DFT results

| formula | space group | lab value | theory | volume [Å³ per atom] |
|---|---|---|---|---|
| ferroelectric NaNO₂ | - | volume = 13.92 Å³/atom (diffraction) | MS-B86bl | 14.5 |
| Hf2Nb2CN3 | P-3m1 | - | DFT (PBEsol) | 11.1 |